DFT results

With DFT-LDA, we obtain for monoclinic ordered TaTe1.75S0.25 (Pm, no. 6) (remark: doubtful: it includes the strain energy of another functional's geometry) a mixing energy relative to TaS2 and TaTe2 in the R3m structure of -5.288 meV/atom.

Calculations on O replacing S (site 2 of 2) in orthorhombic ordered Mg0.5Zn0.5S (Pna21, no. 33) (1 in every 16 substituted) with DFT-LDA (remark: doubtful: it includes the strain energy of another functional's geometry) yield a substitution energy of -1.74 eV.

Calculations on CrIr3 (Pm-3m) with PBEsol+DMFT yield a largest lasting magnetic moment of any d shell in the paramagnetic regime of 1.082 Bohr magnetons and a maximum instantaneous local moment of a d shell of 2.305 Bohr magnetons.

Calculations on a 2D form of rhombohedral Te2As2S (R-3m, no. 166) (number of layers: 3) with DFT-LDA yield a VBM depth below vacuum of 4.92 eV.

Calculations on the (11-20) hexagonal BaMgCu2 surface (P63/mmc, no. 194) (9.0 Å slab) with SOGGA (remark: doubtful: it includes the strain energy of another functional's geometry) yield a surface energy of 0.78 J/m^2.

With DFT-LDA, we obtain for Si substituting for Al (site 2 of 3) in In2GaAl3As6 (P1) (1 in 12) a calculated widest DOS gap near the Fermi level EF of 0.365 eV and a calculated gap between the highest occupied and lowest unoccupied levels of 0.000 eV.

Calculations on the (10-10) hexagonal Y3Rh2PdIn3 surface (P-62m, no. 189) (6.5 Å slab) with WC yield a vacuum work function of 2.85 eV.

With DFT (PBEsol), we obtain for Se replacing Te in rhombohedral Y2BiTe (R-3m, no. 166) (1 in every 7 substituted) a substitution energy of -0.71 eV.

With HSE06+D3(BJ), we obtain for a neutral Te-on-S antisite (site 2 of 7) in trigonal W3VS7Te (P3m1, no. 156) (36-atom supercell, elemental reference states) (remark: doubtful: it includes the strain energy of another functional's geometry) an E_form of 1.19 eV.

With MACE-MPA-0 (machine-learned potential), we obtain for the (010) orthorhombic NbPtGe surface (Pnma, no. 62) (5.9 Å slab) a surface energy of 1.78 J/m^2.

With HSE06 hybrid DFT, we obtain for In replacing Lu in rhombohedral LiLuC2O6 (R-3, no. 148) (1 in every 4 substituted) a calculated widest DOS gap near the Fermi level EF of 6.024 eV and a calculated gap between the highest occupied and lowest unoccupied levels of 6.024 eV.

Calculations on the (100) surface of Ag2In3 (C2/m) (9.0 Å film) with HSEsol yield a calculated VBM–CBM gap of 0.00 eV.

With HSE06 hybrid DFT, we obtain for orthorhombic ordered Zr0.5Ti0.5Si2 (Pmma, no. 51) a DOS within ~0.4 eV of EF of 0.229 states/eV per atom.

Calculations on the (100) tetragonal MgYSc surface (P4/nmm, no. 129) (6.7 Å slab) with DFT (PBEsol) yield a calculated VBM–CBM gap of 0.00 eV.

Calculations on the (001) monoclinic BaTiO3 surface (C2/m, no. 12) (18.1 Å slab) with GAM (remark: doubtful: it includes the strain energy of another functional's geometry) yield a surface energy of 0.61 J/m^2.

Calculations on monoclinic Cd3Zn3S4Se2 (C2, no. 5) with DFT (PBEsol) yield a hole conductivity effective mass (directional harmonic mean) of 0.271 mₑ, a polycrystalline shear modulus in the Voigt-Reuss-Hill approximation of 23.03 GPa, a Hill-averaged Young's modulus of 61.81 GPa, a VRH Poisson's ratio of 0.342 and a longitudinal sound speed in the polycrystalline material of 4.395 km/s.

Calculations on Mg substituting for Bi in Pd6ZnBi (P4/mmm) (1 in 4) with HSE06 hybrid DFT yield a DOS within ~0.4 eV of EF of 0.526 states/eV per atom.

Calculations on Zr replacing Ti in tetragonal HfTiN2O (I4mm, no. 107) (1 in every 5 substituted) with DFT-LDA (remark: doubtful: it includes the strain energy of another functional's geometry) yield a substitution energy of -0.39 eV.

Calculations on Nb substituting for Mo (next to 6 Ge and 4 Si) in WMo2Ge3Si3 (Cm) (1 in 6) with DFT (PBEsol) yield a substitution energy of -0.20 eV.

With DFT (PBEsol), we obtain for the (001) surface of Ca2MgS3 (Immm) (11.6 Å film) a surface energy of 0.95 J/m^2.

With TASK, we obtain for monoclinic SnIr2O6 (C2/m, no. 12) a calculated VBM–CBM gap of 0.00 eV.

Calculations on monoclinic InAl5Te3Se3 (Cm, no. 8) with r2SCAN+D3(BJ) yield a mean separation ⟨d⟩ between aluminum and its 4 closest neighbors of 2.558 Å.

Calculations on the (0001) rhombohedral PdNi2Sn4 surface (R-3m, no. 166) (8.9 Å slab) with HSE06 hybrid DFT yield a DOS within ~0.2 eV of EF of 0.428 states/eV per atom.

With HSE06 hybrid DFT, we obtain for Hf7ZrFe2Ni2As4 (Cm) (remark: doubtful: it includes the strain energy of another functional's geometry) a heat of formation of -0.65 eV/atom.

Calculations on tetragonal ordered Hf0.5Ti0.5Ag5 (I4/mmm, no. 139) with SevenNet-0 (machine-learned potential) yield a transverse sound velocity vt of the polycrystalline aggregate of 1.292 km/s and an elastic-constant Debye temperature TD of 165.8 K.

Calculations on the (100) tetragonal BaCuSeF surface (P4/nmm, no. 129) (6.2 Å slab) with r2SCAN meta-GGA yield a VBM depth below vacuum of 3.09 eV. Experiment gives BaCuSeF (P4/nmm) an ionisation energy of 5.17 eV (film, XPS/UPS).

With DFT (PBEsol), we obtain for a neutral Ir vacancy in orthorhombic IrNi5 (Amm2, no. 38) (simulation box of 36 atoms) a DOS within ~0.4 eV of EF of 1.604 states/eV per atom, a spin polarisation in the vicinity of the Fermi level of -47.11 %, a total magnetization of the cell of 21.3 Bohr magnetons and a largest atomic spin magnetic moment of 0.769 Bohr magnetons.

Calculations on a neutral Ti vacancy (next to 4 C and 2 N) in tetragonal Ti3VC2N2 (P4/mmm, no. 123) (simulation box of 32 atoms) with r2SCAN meta-GGA yield a mean outward relaxation of the nearest neighbours around the defect of 0.029 Å and a largest host-atom relaxation distance of 0.089 Å.

With DFT (PBEsol), we obtain for a neutral Rh-on-Mg antisite (next to 8 Mg and 2 Rh) in Mg9LaRh3 (P-1) (26-atom cell) a DOS within ~0.4 eV of EF of 0.672 states/eV per atom.

Calculations on the (110) surface of FeZn (P4/mmm) (10.7 Å film) with r2SCAN+rVV10 yield a magnetic moment of 1.29 Bohr magnetons per atom.

Calculations on Sr replacing K (14-fold site) in tetragonal K5PdO2I (P4/mmm, no. 123) (1 in every 20 substituted) with MACE-MPA-0 (machine-learned potential) yield a substitution energy of -0.66 eV.

With r2SCAN meta-GGA, we obtain for Ag substituting for Cu (4-fold site) in La2PdCu3Al4 (C222) (1 in 9) (remark: doubtful: it includes the strain energy of another functional's geometry) a substitution energy of 0.00 eV.